{"compound": "Ge4S7Sb2", "space_group": "R-3m", "system": "under uniaxial strain of -3% in the [1-100] direction, other dimensions fixed", "method": "hybrid DFT (HSE06)", "calculated Eg^dir [eV]": 0.430}
{"compound": "C2CoPr", "space_group": "Cc", "method": "SevenNet-l3i5 (machine-learned potential)", "enthalpy of formation [eV per atom]": -0.33}
{"compound": "thortveitite-type In2Ge2O7", "space_group": "C2/m", "system": "-3.6% biaxial strain in the (100) plane, other dimensions held", "method": "TM", "E_strain [meV atom⁻¹]": 36.73, "direction-averaged in-plane stress σip (positive for tension) [GPa]": -12.29}
{"compound": "RuF2Cl2", "space_group": "Cmmm", "method": "HISS", "remark": "not the ground state", "largest local spin magnetic moment μ_spin [μB]": 1.394}
{"compound": "C2Pb2Ta3Ti", "space_group": "P3m1", "method": "PET-OMat-S (machine-learned potential)", "remark": "without LO-TO splitting", "maximum zone-center phonon frequency (no LO-TO splitting) [cm^-1]": 630}
{"compound": "Cd4ZnSe5", "space_group": "I-4", "system": "-2.4% biaxial strain in the (001) plane", "method": "DFT (r2SCAN)", "cell volume per atom [A^3/atom]": 27.1}
{"compound": "AgCuIn2Ni2", "space_group": "P3m1", "method": "DFT (r2SCAN)", "N(E) within ~0.2 eV of EF [states/eV per atom]": 0.444}
{"compound": "hexagonal tantalum disilicide", "system": "under biaxial strain of +1.5% in the (0001) plane", "method": "v2-sregTM", "calculated Eg [eV]": 0.00, "observed": "unstrained TaSi2 (P6222): band gap 0 eV (a metal, no gap)"}
{"compound": "MnFe2Sn3", "space_group": "Cmmm", "method": "DFT (r2SCAN)", "net spin moment [μB per atom]": 1.28}
{"compound": "KZnCoH6", "space_group": "P312", "method": "DFT (r2SCAN)", "cell volume per atom [A^3/atom]": 10.6}
{"compound": "MgOSc2Zr", "space_group": "P4/mmm", "method": "DFT (r2SCAN)", "enthalpy of formation [eV per atom]": -1.28}
{"compound": "Ag2Au4Y", "space_group": "I4/mmm", "method": "DFT (PBEsol)", "reflectance R at λ = 589 nm [%]": 69.35, "index of refraction at 589 nm": 1.278, "imaginary part of the refractive index at 589 nm": 3.390, "imaginary part of the refractive index at 193 nm": 1.652}
{"compound": "C2Sc3", "space_group": "R-3m", "system": "at a pressure of 5 GPa", "method": "DFT (PBEsol)", "N(E) within ~0.2 eV of EF [states/eV per atom]": 0.420}
{"compound": "AsSSc3", "space_group": "P21/m", "method": "PET-MAD-S 1.6 (machine-learned potential)", "enthalpy of formation [eV per atom]": -1.47}
{"compound": "Al4N3P", "space_group": "R3m", "method": "DFT (PBEsol)", "C33 [GPa]": 347.6, "C44 [GPa]": 47.61, "isotropic Poisson ratio (VRH)": 0.298, "HV (empirical estimate) [GPa]": 10.29, "longitudinal acoustic velocity (polycrystalline average) [km/s]": 8.851, "polycrystalline shear wave velocity [km/s]": 4.745}
{"compound": "LiO2Ta", "space_group": "P3m1", "system": "ordered, space group P3m1, 25% unlike pairs", "method": "DFT (r2SCAN)", "N(E) within ~0.4 eV of EF [states/eV per atom]": 0.280, "total energy with respect to the P63/mmc-ordered phase [meV atom⁻¹]": 589.1}
{"compound": "Al2Ti", "space_group": "Pmmn", "system": "under biaxial strain of -0.75% in the (001) plane", "method": "DFT (PBEsol)", "cell volume per atom [A^3/atom]": 16.1, "observed": "unstrained Al2Ti (Cmmm): volume 16.09 Å³/atom (diffraction)"}
{"compound": "SO2", "space_group": "Aea2", "system": "at 6 GPa", "method": "HSE06+D3", "unit-cell edge length a [Å]": 5.534, "unit-cell parameter b [Å]": 5.428, "c lattice constant [Å]": 5.513, "mass density [g/cm3]": 2.569, "average nearest-neighbour interatomic distance [Å]": 1.423, "shortest S–neighbor distance in the first coordination shell [Å]": 1.423, "observed": "SO2 (Aea2): a = 6.07, b = 5.94, c = 6.14 Å (143 K, diffraction, on the paper's own axes); SO2 (phase not stated) at ambient pressure: density 1.9 g/cm³"}
{"compound": "AgCuIn2Se4", "space_group": "I-42m", "method": "MS2", "remark": "doubtful: it includes the strain energy of another functional's geometry", "enthalpy of formation [eV per atom]": -0.37}
{"compound": "SrSiF", "space_group": "R-3m", "method": "hybrid DFT (HSE06)", "calculated Eg [eV]": 0.93}
{"compound": "Pd2PuSi2", "space_group": "I4/mmm", "system": "ε_biax = +2.4% in the (110) plane, all other strains zero", "method": "DFT (r2SCAN)", "net spin moment [μB per atom]": 0.00}
{"compound": "NbO5V", "space_group": "P4/nmm", "method": "GW (G₀W₀@r²SCAN)", "calculated Eg^dir [eV]": 3.221}
{"compound": "C10H12N2O8Te2", "space_group": "P-1", "method": "HSE06+D3", "calculated Eg^dir [eV]": 4.302}
{"compound": "Na2S4SiZn", "space_group": "Pc", "method": "N12", "calculated Eg [eV]": 3.41}
{"compound": "C2MoTa", "space_group": "P-6m2", "system": "applied [0001]–[11-20] shear of +4.5%", "method": "LAK", "N(E) within ~0.2 eV of EF [states/eV per atom]": 0.493, "⟨vF⟩ [10⁵ m/s]": 3.759}
{"compound": "YNbSe4", "space_group": "C2/c", "system": "+1.5% biaxial strain in the (100) plane", "method": "MACE-MPA-0 (machine-learned potential)", "E_strain [meV atom⁻¹]": 2.312, "direction-averaged in-plane stress σip (positive for tension) [GPa]": 0.987}
{"compound": "HfRh3Zr2", "space_group": "Immm", "system": "under biaxial strain of -1% in the (001) plane", "method": "DFT (r2SCAN)", "unit-cell edge length a [Å]": 3.220, "unit-cell parameter b [Å]": 4.329, "c lattice constant [Å]": 15.21, "mass density [g/cm3]": 10.49, "average nearest-neighbour interatomic distance [Å]": 2.715, "shortest Hf–neighbor distance in the first coordination shell [Å]": 2.697}
{"compound": "double perovskite Ca2LaNbO6", "system": "-1% [001] uniaxial strain", "method": "DFT (r2SCAN)", "unit-cell edge length a [Å]": 5.649, "unit-cell parameter b [Å]": 6.017, "c lattice constant [Å]": 9.857, "mass density [g/cm3]": 4.866, "average nearest-neighbour interatomic distance [Å]": 2.099, "shortest Nb–neighbor distance in the first coordination shell [Å]": 1.981}
{"compound": "Ni3PtSi4Zr2", "space_group": "P-4m2", "method": "SCAN", "N(E) within ~0.2 eV of EF [states/eV per atom]": 0.433}
{"compound": "Co2CrCuO4", "space_group": "C2/m", "system": "under biaxial strain of +0.8% in the (001) plane", "method": "DFT (PBEsol)", "distance from copper to the furthest atom in its first coordination sphere [Å]": 1.883, "εzz (z normal to the (001) plane) [%]": -0.796}
{"compound": "CdHg2Te3", "space_group": "P-3m1", "method": "optB88-vdW", "calculated Eg [eV]": 0.00}
{"compound": "Al12CoCu", "space_group": "R-3", "method": "MACE-MPA-0 (machine-learned potential)", "G_VRH [GPa]": 24.66, "Hill-averaged Young's modulus [GPa]": 68.03, "C11 [GPa]": 126.1, "C12 [GPa]": 79.72, "C13 [GPa]": 78.85, "C33 [GPa]": 118.9}